Simulation summary

Q: What does PBEsol give for K2PdF4 (I4/mmm, #139) (-3% biaxial strain in the (001) plane, other dimensions held)?
A: The N(E) within ~0.2 eV of E_F is 0.251 states/eV per atom.

Task: estimate the PBEsol result for body-centered cubic Ni.
Answer: N(E) within ~0.2 eV of E_F 1.699 states/eV per atom, average Fermi velocity 2.655 10⁵ m/s, spin polarization P close to the Fermi level -57.53 %, maximum atom-resolved spin moment 0.541 μB and energy relative to fcc 103.6 meV per atom
In experiments on Ni (Fm-3m), the ordered moment is 0.6 μB (for Ni, reduced to saturation at 0 K).

Q: What does rev-vdW-DF2 give for Li2IrCd (F-43m) (on the lattice of Li2IrGa)?
A: The N(E) within ~0.2 eV of E_F is 0.287 states/eV per atom and the average Fermi velocity is 6.204 10⁵ m/s.

Q: What does WC give for full-Heusler VFe2Si?
A: The N(E) within ~0.2 eV of E_F is 0.936 states/eV per atom, the average Fermi velocity is 1.620 10⁵ m/s, the spin polarization P close to the Fermi level is 81.17 % and the maximum atom-resolved spin moment is 0.454 μB.

Q: What does PBEsol give for face-centered cubic Ti?
A: The N(E) within ~0.2 eV of E_F is 1.644 states/eV per atom, the average Fermi velocity is 3.561 10⁵ m/s, the shear modulus (VRH average) is 37.36 GPa, the Young's modulus (Voigt–Reuss–Hill average) is 101.2 GPa, the elastic stiffness constant C11 is 141.0 GPa and the elastic stiffness constant C12 is 104.0 GPa.
In the lab, Ti (P63/mmc) shows a shear modulus of 45 GPa. In the lab, Ti (hcp, P63/mmc) shows a Young's modulus of 106 GPa.

Task: estimate the PBEsol result for CoAgCu2Al6 (P3m1, #156) (-0.8% uniaxial strain along [0001]).
Answer: N(E) within ~0.2 eV of E_F 0.200 states/eV per atom and uniaxial stress (tension positive) -2.074 GPa

Task: estimate the PBEsol result for PbFeZr2O6 (P4/mmm) (on the lattice of PbCaZr2O6).
Answer: N(E) within ~0.2 eV of E_F 0.390 states/eV per atom, spin polarization P close to the Fermi level -100 % and maximum atom-resolved spin moment 3.637 μB

Q: What does PBEsol give for InSbS4 (Cmmm) (at 6 GPa) (remark: doubtful)?
A: The N(E) within ~0.2 eV of E_F is 0.162 states/eV per atom.

Task: estimate the PBE result for Pd4GeSi3 (R3, #146) (on the lattice of Ni4GeSi3).
Answer: N(E) within ~0.2 eV of E_F 0.265 states/eV per atom

Q: What does LDA give for NiSbTe4 (P2/m) (-1.6% biaxial strain in the (010) plane)?
A: The N(E) within ~0.2 eV of E_F is 0.595 states/eV per atom, the E_strained − E_unstrained is 4.372 meV per atom and the direction-averaged in-plane stress σ_ip (positive for tension) is -1.737 GPa.

Q: What does r²SCAN give for RuSTe (Cm, #8)?
A: The N(E) within ~0.2 eV of E_F is 0.538 states/eV per atom.

Q: What does r²SCAN give for MoSi2-type Au2Al?
A: The N(E) within ~0.2 eV of E_F is 0.223 states/eV per atom and the average Fermi velocity is 12.33 10⁵ m/s.

Q: What does PBEsol give for NbSi2CGe2 (P3m1, #156) (remark: doubtful)?
A: The N(E) within ~0.2 eV of E_F is 0.386 states/eV per atom.

Task: estimate the PBEsol result for InBSb2 (P-4m2, #115) (-2% biaxial strain in the (001) plane).
Answer: N(E) within ~0.2 eV of E_F 0.178 states/eV per atom

Q: What does revPBE give for Ba2CdGeO5 (Pmm2, #25) (at 3 GPa)?
A: The N(E) within ~0.2 eV of E_F is 0.167 states/eV per atom.

Task: estimate the LDA result for AuInSe2 (P3m1).
Answer: N(E) within ~0.2 eV of E_F 0.199 states/eV per atom

Task: estimate the r²SCAN+rVV10 result for CdI2-type PtSe2 (+2.4% biaxial strain in the (0001) plane) (remark: doubtful: it relaxed to a cell whose proportions differ from the given one's by over 8%).
Answer: N(E) within ~0.2 eV of E_F 0.184 states/eV per atom, E_strained − E_unstrained 11.88 meV per atom and direction-averaged in-plane stress σ_ip (positive for tension) 3.812 GPa

Task: estimate the PBE result for CrB-type YSi (Cmcm, #63).
Answer: N(E) within ~0.2 eV of E_F 0.535 states/eV per atom and average Fermi velocity 4.317 10⁵ m/s

Task: estimate the PBEsol result for CsCl-type RuAl (+3% biaxial strain in the (001) plane, other dimensions held).
Answer: N(E) within ~0.2 eV of E_F 0.834 states/eV per atom, average Fermi velocity 5.318 10⁵ m/s, E_strained − E_unstrained 33.73 meV per atom and direction-averaged in-plane stress σ_ip (positive for tension) 12.89 GPa

Q: What does PBE give for In2GaSbAs2 (P3m1) (+0.8% uniaxial strain along [0001])?
A: The N(E) within ~0.2 eV of E_F is 0.073 states/eV per atom.

Q: What does RPBE+SOC give for TaCrC2 (P-6m2, #187) (at 20 GPa)?
A: The N(E) within ~0.2 eV of E_F is 0.616 states/eV per atom and the average Fermi velocity is 3.778 10⁵ m/s.

Task: estimate the r²SCAN result for HfTe2 (P-3m1) (+3.6% biaxial strain in the (0001) plane).
Answer: N(E) within ~0.2 eV of E_F 0.131 states/eV per atom

Q: What does LDA give for NiZnInAs (P3m1, #156) (on the lattice of NiZnInSb)?
A: The N(E) within ~0.2 eV of E_F is 0.480 states/eV per atom and the average Fermi velocity is 6.040 10⁵ m/s.

Q: What does r²SCAN+rVV10 give for TaNb2N3 (Cm, #8)?
A: The N(E) within ~0.2 eV of E_F is 0.056 states/eV per atom.